Computed values

When Vac_{N} (q = 0) (site 5 of 6) in ordered W0.375Mo0.625N (Cm) (32-atom host supercell, chemical potentials taken from the elemental phases) is calculated with r²SCAN, the formation enthalpy is 2.22 eV.

We ran HSE06 on the chalcopyrite AgInSe2(110) surface (4.4 Å slab) and found that its CBM depth below vacuum is 3.78 eV.

When the epsilon-FeSi(001) surface (4.4 Å slab) is calculated with SevenNet-l3i5 (machine-learned potential), the γ_surf is 1.94 J m-2.

When Hf1 N4 Nb2 Ti1 (Pmm2) is calculated with LDA, the density of electronic states g(E) within roughly 0.4 eV on either side of the Fermi level is 0.402 states/eV per atom.

When La_{Sr} in cubic SrTiO3 (Pm-3m) (doped with 14.3% lanthanum) is calculated with PBEsol, the unit-cell parameter a is 3.898 Å, the doped-site bond distance d_avg, averaged over the 12 nearest neighbours is 2.709 Å and the relative change in mean atomic volume is 0.176 %.

When a neutral C interstitial in CaIn (I4/mmm) (32-atom cell) is calculated with PBEsol, the density of electronic states g(E) within roughly 0.4 eV on either side of the Fermi level is 0.477 states/eV per atom.

When a sheet of rhombohedral SbI3 (R-3) (1 layer) is calculated with r2SCAN+D3(BJ), the valence band maximum below the vacuum level is 6.31 eV.

When the Al1 Cu1 Ru2(100) surface (Pmn21) (8.6 Å slab) is calculated with PBEsol, the γ_surf is 1.88 J m-2.

We ran r²SCAN on the B2 Ru1(100) surface (Pmmn) (5.7 Å slab) and found that its γ_surf is 2.67 J m-2.

We ran PBE on the ordered In0.5Ga0.5Sb(11-20) surface (P3m1) (4.5 Å slab) and found that its valence band maximum below the vacuum level is 5.04 eV.

We ran PBE+D3(BJ) on Vac_{Al} (q = 0) (site 2 of 3) in Al3 Ga5 S2 Se6 (P3m1) (periodic cell with 48 atoms) and found that its average outward relaxation of the first-neighbor shell around the defect is -0.673 Å and its largest displacement of a host atom is 1.257 Å.

We ran MEAM (force field) on L10 FeNi (P4/mmm) (remark: doubtful: the cell and its end members may not have kept one structure) and found that its ΔH_mix from the Fm-3m end members Ni and Fe is -83.61 meV atom⁻¹.

We ran rev-vdW-DF2 on a two-dimensional structure of δ-GaSe (layer count 2) and found that its computed direct gap E_g,dir is 1.413 eV. In the lab, GaSe (P63mc) shows a band gap of 2.3 eV (film, 3 layers, 77 K, scanning tunnelling spectroscopy).

When the tetragonal Fe2As(100) surface (3.7 Å slab) is calculated with PBE, the density of electronic states g(E) within roughly 0.2 eV on either side of the Fermi level is 0.821 states/eV per atom, the spin polarization ratio near the Fermi energy is -26.70 % and the largest local magnetic moment (spin contribution) is 2.431 μB.

We ran HSE06 on a two-dimensional structure of O2 Pb1 Zn1 (P4mm) (layer count 3) (remark: doubtful) and found that its CBM depth below vacuum is 3.37 eV.

When the zinc-blende ZnO(110) surface (9.8 Å slab) is calculated with PBEsol+D3(BJ), the valence band maximum below the vacuum level is 6.06 eV. Experimentally, ZnO (P63mc) has an ionisation energy of 8 eV (approximate).

We ran r²SCAN on the Br2 P1 Rb1 Ti1(11-20) surface (P-6m2) (8.4 Å slab) and found that its valence band maximum below the vacuum level is 4.46 eV.

When the In3 P2 Sb1(11-20) surface (P3m1) (8.7 Å slab) is calculated with PBE, the average nearest-neighbour interatomic distance is 2.609 Å, the geometric slab thickness excluding atomic radii is 7.800 Å and the shortest interatomic distance d_min is 2.542 Å.

When the cubic BaCl2(110) surface (7.7 Å slab) is calculated with HSEsol, the valence band maximum below the vacuum level is 6.93 eV.

We ran r²SCAN on Cd_{Al} (site 5 of 6) in ordered AlP0.5As0.5 (Cm) (doped with 16.7% cadmium) and found that its unit-cell parameter a is 17.62 Å, its lattice parameter b is 3.903 Å, its lattice parameter c is 8.039 Å, its doped-site bond distance d_avg, averaged over the 4 nearest neighbours is 2.597 Å and its relative change in mean atomic volume is 3.246 %.

When the C(110) surface (Fd-3m) (H-terminated 7.5 Å slab) is calculated with HSE06@PBE, the CBM depth below vacuum is 0.79 eV.

When Ga_{Te} (q = 0) (site 2 of 3) in ordered GaTe0.75Se0.25 (P3m1) (periodic cell with 32 atoms) is calculated with PBE+D3(BJ) (remark: doubtful: the moment doesn't fit the electron count, so bands are partly filled on this k-mesh), the total spin magnetic moment of the cell is 0.778 μB and the largest local magnetic moment (spin contribution) is 0.101 μB.

When the (11-20) surface of HfWN2 (P-6m2) (5.9 Å film) is calculated with PBE, the density of electronic states g(E) within roughly 0.2 eV on either side of the Fermi level is 0.691 states/eV per atom.

We ran r2SCAN+D4 on the Mg1 S2(11-20) surface (R-3m) (15.9 Å slab) and found that its valence band maximum below the vacuum level is 5.33 eV.